Calculated properties

Crystal, Symmetry, Case, Theory, Remark, Result, expt.
LaPt₂Ge(001), Pnma, film 8.8 angstroms in thickness, HSE, doubtful: it includes the strain energy of another functional's geometry, surface energy 1.24 J/m², -
Cs2PtBi2, Cmcm, -, r²SCAN+rVV10, doubtful: it includes the strain energy of another functional's geometry, formation energy -0.47 eV per atom, -
Zr3TiRh4, P4/mmm, "Hf substituting for Zr (12-fold site), 1 in 12", r²SCAN+SOC, doubtful: it includes the strain energy of another functional's geometry, substitution energy -0.17 eV, -
CrPt₉Cu₂, P4/mmm, -, r²SCAN, -, density of states within about 0.4 eV of the Fermi level 0.927 states/eV per atom; spin polarisation near the Fermi level 16.54 %; largest spin moment on one atom 3.136 μB, -
CoNi₄(001), I4/m, film 6.9 angstroms in thickness, r²SCAN+rVV10, -, magnetic moment 0.97 μB per atom, -
Y₃CuAl₅(101̄0), P6̄2m, film 12.0 angstroms in thickness, LDA, -, theoretical band gap 0.00 eV, -
TiAl₈, I4/mmm, -, GGA-PBEsol, -, bulk modulus 93 GPa, -
Sc₅ZrAu₄, P4/mmm, "Au-site Ag (site 2 of 2), 1/16 substitution", r²SCAN, -, lattice constant a 3.337 Å; lattice constant c 18.21 Å; mean distance from the doped site to its 8 nearest neighbours 2.951 Å; change in volume per atom 0.062 %, -
La₂Sc₂BiSb(100), I4mm, film 9.0 angstroms in thickness, GGA-PBEsol, -, surface energy 1.06 J/m², -
Cs2CuAuCl2Br4, I4/mmm, "(100) surface, 7.5 Å film", GGA-PBEsol, -, surface energy 0.13 J/m², -
zinc-blende HgSe, F-43m, "Tl substituting for Hg, 1 in 16", MS0, doubtful: it includes the strain energy of another functional's geometry, substitution energy 0.31 eV, -
YTaAl, P4/nmm, -, OFR2, -, density of states within about 0.4 eV of the Fermi level 0.846 states/eV per atom, -
In3AlSe3S, P1, -, r²SCAN+D3(BJ), -, volume 27.5 Å³ per atom, -
HfCuZn₄, Cmmm, -, PET-OMAD-S (machine-learned potential), -, volume 14.6 Å³ per atom, -
Pt₆Ni₂Al(001), C2/m, film 7.7 angstroms in thickness, EAM (force field), -, surface energy 2.80 J/m², -
ScAuIn, -, "film with its surfaces parallel to the (112̄0) planes, with a thickness of about 9 Å", GGA-PBEsol, -, work function 4.36 eV, -
La₂Cu₅PdAl, Cm, -, PET-OMat-S (machine-learned potential), doubtful: the cell and its end members may not have kept one structure, energy of mixing from La2Pd6Al and La2Cu6Al in the P-3m1 structure 5.815 meV/atom, -
Au₆CuAl₂(001), Fmmm, film 12.4 angstroms in thickness, GGA-PBEsol, -, work function 4.88 eV, -
niobium gallium carbide MAX phase, P6₃/mmc, "Nb-site Au, 1/16 substitution", r²SCAN+SOC, -, density of states within about 0.4 eV of the Fermi level 0.394 states/eV per atom, -
CaBiS2Cl, C2/m, "Ge substituting for Bi, 1 in 6", GGA-PBEsol, -, substitution energy 1.05 eV, -
RaPo₃, P4/mbm, "Po-site Sb (6-fold site), 1/24 substitution", HSE, doubtful: it includes the strain energy of another functional's geometry, substitution energy 1.18 eV, -
In3As2Sb, Pmm2, "Se substituting for As (site 2 of 3), 25% Se", HSE, -, theoretical gap between filled and empty levels 0.000 eV, -
Ba2CuZn, P63/mmc, "Cd substituting for Cu, 1 in 8", r²SCAN+rVV10, -, density of states within about 0.4 eV of the Fermi level 0.859 states/eV per atom, -
Sr₃YRhO₆, R3̄c, "Y-site Ca, 1/4 substitution", r²SCAN, -, theoretical widest gap near the Fermi level 2.556 eV; theoretical gap between filled and empty levels 0.000 eV, -
FeCo7Ni2, P3m1, -, MACE-MPA-0 (machine-learned potential), -, shear modulus (Hill average) 80.37 GPa; Young's modulus (Hill average) 211.2 GPa; elastic constant C11 308.8 GPa; elastic constant C12 149.3 GPa; elastic constant C13 105.0 GPa; elastic constant C33 368.1 GPa, -
epsilon-gallium(II) selenide, -, "Se-site Pt (site 2 of 2), doped with 6.25% platinum", HSE, -, theoretical widest gap near the Fermi level 1.278 eV; theoretical gap between filled and empty levels 1.278 eV, "undoped GaSe (layered bulk, P-6m2): band gap = 2.1 eV (photoluminescence)"
Ca2TeCl2, P-3m1, -, vdW-DF3-opt2, -, electron effective mass 0.53 electron masses, -
RhPtCu6, P4/mmm, "Pd substituting for Rh, 1 in 4", GGA-PBEsol, -, substitution energy -0.59 eV, -
ordered Sb₂S₀.₅Te₂.₅, Pm, -, r²SCAN+D3(BJ), -, theoretical widest gap near the Fermi level 0.381 eV; theoretical gap between filled and empty levels 0.381 eV, -
GaBP₂, P4̄m2, "neutral H interstitial, supercell size: 32 atoms, reference: pure elements", HSE, doubtful: it includes the strain energy of another functional's geometry, formation energy 1.40 eV, -
ordered Co₂WSi₀.₅Ge₁.₅, Amm2, -, GGA-PBEsol, doubtful: the cell and its end members may not have kept one structure, energy of mixing from Co2WSi2 and Co2WGe2 in the I4/mmm structure -0.368 meV/atom, -
KLi₂LuSb₂, P3̄m1, -, r²SCAN, -, lattice constant a 4.633 Å; lattice constant c 8.630 Å, -